Calculations on SrPbO2 [Pmmn] with r²SCAN yield a maximum zone-centre vibrational frequency of the computational cell of 620.4 1/cm.

Calculations on δ-Pd2Al3 [P-3m1] with optPBE-vdW yield an electronic density of states near the Fermi level (within about 0.2 eV) of 0.244 states/eV per atom.

With vdW-DF-cx, we obtain for Ti3V3C4Si2 [P3m1] an electronic density of states near the Fermi level (within about 0.4 eV) of 0.413 states/eV per atom.

Experimentally, SrHfO3 (Pnma) has a band gap of 6.1 eV (film, spectroscopic ellipsometry). With evGW@r²SCAN, we obtain for SrHfO₃ [Imma, no. 74] (constrained to the SrPtO₃ lattice) a calculated E_g (direct) of 6.545 eV.